AuCuInSn (#156) | revPBE+D3(BJ) | density of states within about 0.4 eV of the Fermi level: 0.337 states/eV per atom
YSc₂Ga₂N₅ (#166) | PBEsol | lattice constant a: 3.184 Å | lattice constant c: 37.76 Å
TaSnSe₄ (#10), sheet, 2 layers thick | PBE+D3(BJ) | cleavage energy: 0.46 J/m2
lanthanum oxide (#191), O-site N, +2% biaxial strain in the (0001) plane, 1/18 doping | PBEsol (remark: doubtful) | largest spin moment on one atom: 0.267 μB
(11-20) ordered ZnS₀.₅Se₀.₅ surface (#160), film 4.0 angstroms in thickness | rev-vdW-DF2 | ionization energy: 6.13 eV
(110) SrCaPCl surface (#123), film 9.1 angstroms in thickness | r²SCAN | electron affinity: 2.34 eV
lead(II) oxide (#31), sheet, 2 layers thick | rev-vdW-DF2 | electron affinity: 2.77 eV
ordered Cs₀.₂₅Rb₀.₇₅AsO₂ (#6) | PBE+D3(BJ) | volume: 20.2 Å³/atom
wurtzite aluminum arsenide | HSE06@PBE | calculated band gap: 2.38 eV; vs measured: AlAs (F-43m): band gap = 2.16 eV
Mg2Bi (Amm2), (010) surface, 7.1 Å film | PBEsol | surface energy: 0.52 J/m2
NbMoS₄ (#187), neutral vacant S site (next to 3 Mo), cell size N_atoms = 24 | PBE+D3(BJ) | density of states within about 0.4 eV of the Fermi level: 0.469 states/eV per atom
Ge₁₁Si (#1), neutral vacant Ge site (site 7 of 11), cell size N_atoms = 24 | optB88-vdW | calculated gap between filled and empty levels: 0.000 eV